tetragonal W2Pt6In2P (P4/mmm) by DFT-r2SCAN → volume 16 Å³/atom
orthorhombic Cr3TiS6 (Cmc21) by DFT-r2SCAN → volume 18 Å³/atom
Cs2MnS2 (Ibam) by DFT-PBE → volume 33 Å³/atom; vs measured: volume 33.54 Å³/atom (diffraction)
tetragonal Y4AsP2 (P4/mmm) by DFT-PBE → volume 26 Å³/atom
TeO3 (R-3c) by r2SCAN+rVV10 → volume 11 Å³/atom; vs measured: volume 11.27 Å³/atom (diffraction)
wurtzite ZnSe (P63mc) by DFT-r2SCAN → volume 23 Å³/atom; vs measured: volume 22.39 Å³/atom (diffraction)
monoclinic RbCoCrF6 (C2/m) by r2SCAN+U → volume 15 Å³/atom
orthorhombic BaAgCu2O4 (Cmmm) by r2SCAN+rVV10 → volume 15 Å³/atom
tetragonal Lu2ZrO4(SeO4) (I-4) by DFT-r2SCAN → volume 12 Å³/atom
AcBiOTe2 (R-3m) by r2SCAN+rVV10 → volume 30 Å³/atom
CdZnSe2 (I-42d) by r2SCAN+rVV10 → volume 25 Å³/atom
monoclinic thallium molybdate (C2) by DFT-r2SCAN → volume 20 Å³/atom; vs measured: Tl2MoO4 (P-3m1): volume 19.68 Å³/atom (350 K, diffraction)